AgAlSe2 (R-3m, #166) was studied in PET-MAD-S 1.6 (machine-learned potential), where its volume equals 23.2 Å³ per atom. When AgAlSe2 (I-42d) is measured, the volume is 23.83 Å³/atom (diffraction).

Within GGA-PBEsol, Ir2LaSbSn (P4/nmm, #129) is found to have a volume of 21.3 Å³ per atom.

HfSSi (P4/nmm, #129) was studied in GGA-PBEsol, where its volume equals 16.2 Å³ per atom. Measurements on it find a volume of 16.52 Å³/atom (diffraction).

AgS4SrTa (P21/m, #11) was studied in SevenNet-0 (machine-learned potential) (remark: doubtful: it relaxed to a cell whose proportions differ from the given one's by over 8%), where its volume equals 28.0 Å³ per atom.

Within r²SCAN, Ge2HfO8Ti (Imm2, #44) is found to have a volume of 10.4 Å³ per atom.

Al2Pt5Zn (Cmmm, #65) was studied in PET-OMAD-S (machine-learned potential), where its volume equals 14.3 Å³ per atom.

Within HSE, Ag5CuSb2Sn2 (Pm, #6) is found to have a volume of 21.0 Å³ per atom.

Cd2S3Zn (Pmn21, #31) was studied in r²SCAN, where its volume equals 23.3 Å³ per atom.

Within HSE06+D3, BiCl4SeTe (P-1, #2) is found to have a volume of 32.9 Å³ per atom.

Within GGA-PBEsol, Ca4Ru4BC3 (I4mm) is found to have a volume of 18.8 Å³ per atom.

Ba3N2OZn (P4/mmm, #123) was studied in HSE, where its volume equals 22.1 Å³ per atom.

IrMgZn2 (Fmmm, #69) was studied in LDA, where its volume equals 13.7 Å³ per atom.

3R-AgInO2 was studied in GGA-PBEsol, where its volume equals 14.7 Å³ per atom. Experimentally, it has a volume of 14.63 Å³/atom (diffraction).

Co2MgSc (Cmcm, #63) was studied in MACE-MPA-0 (machine-learned potential), where its volume equals 14.6 Å³ per atom.

Within PET-MAD-S 1.6 (machine-learned potential), ordered Hf0.75Zr0.25Re2 (P3m1, #156) is found to have a volume of 17.1 Å³ per atom.

Cu3MnZnZr (R3m, #160) was studied in LDA, where its volume equals 13.1 Å³ per atom.